La2NiZnS6 in R-3, at 2 GPa by PET-OMAD-S (machine-learned potential) -> atomic volume 18.7 A^3/atom
Mg5STe4 in I4/mmm by vdW-DF-C09 -> atomic volume 24.7 A^3/atom
Hf2TiSi6 in C222 by DFT (LDA) -> atomic volume 14.9 A^3/atom
Al6MoTi in P4/mmm, -1.2% (001) biaxial strain by PET-OMAD-S (machine-learned potential) -> atomic volume 14.8 A^3/atom
ZnCd3Se4 in Pm by DFT-PBEsol -> atomic volume 26.7 A^3/atom
CsCl-type MoTa by DFT-PBE -> atomic volume 16.8 A^3/atom
Sr2SbTaO6 in I4/m by DFT (LDA) -> atomic volume 13.8 A^3/atom
NiAs-type CrSb in P6_3/mmc by DFT (LDA) -> atomic volume 18.5 A^3/atom [measured: volume 19.88 Å³/atom (diffraction)]
MoW2Si6 in C222, -1.2% (010) biaxial strain by DFT (LDA) -> atomic volume 12.9 A^3/atom
Pb2Mn2Cs2O7 in P-3m1 by PBE+U -> atomic volume 21.5 A^3/atom
C40 VSi2 in P6422, -4.5% biaxial strain in the (10-10) plane by DFT (r2SCAN) -> atomic volume 11.6 A^3/atom [measured: unstrained VSi2 (P6422): volume 12.82 Å³/atom (diffraction)]
Ni3Pd in Fm-3m, at 8 GPa by DFT-PBE -> atomic volume 11.7 A^3/atom
delta-TiH2 in Fm-3m by SevenNet-l3i5 (machine-learned potential) -> atomic volume 7.2 A^3/atom [measured: volume 7.42 Å³/atom (diffraction)]
NaLaSn2O6 in Fm-3m, at 12 GPa by DFT-PBE -> atomic volume 12.6 A^3/atom
Be3Cd3S5Se in P3m1, +1% axial strain in the [0001] direction by DFT-PBEsol -> atomic volume 19.7 A^3/atom
TiNb2HfC4 in C2/m, -0.5% (100) biaxial strain by DFT (LDA) -> atomic volume 10.8 A^3/atom
HfGeSi2O8 in I-4m2 by MACE-MPA-0+D3(BJ) (machine-learned potential) -> atomic volume 10.1 A^3/atom
14H-SiC in P3m1, -0.75% biaxial strain in the (10-10) plane by DFT-PBE -> atomic volume 10.4 A^3/atom [measured: unstrained SiC (P3m1): volume 10.35 Å³/atom (diffraction)]
ZrTaNb2N4 in P-6m2, -3% uniaxial strain along [0001] by rev-vdW-DF2 -> atomic volume 10.8 A^3/atom
Cd2STe in P-4m2 by WC -> atomic volume 29.4 A^3/atom
CdAsTe3 in C2/m by PBE+D3(BJ) -> atomic volume 30.8 A^3/atom
Al3Ga5Se6S2 in P3m1, +2% (0001) biaxial strain by SevenNet-0+D3(BJ) (machine-learned potential) -> atomic volume 24.8 A^3/atom
CdS in P63mc by Stillinger-Weber (force field) -> atomic volume 24.8 A^3/atom [measured: CdS (F-43m): volume 24.81 Å³/atom (diffraction)]
InNaO2 in R-3m, +0.8% (0001) biaxial strain by SevenNet-0 (machine-learned potential) -> atomic volume 13.1 A^3/atom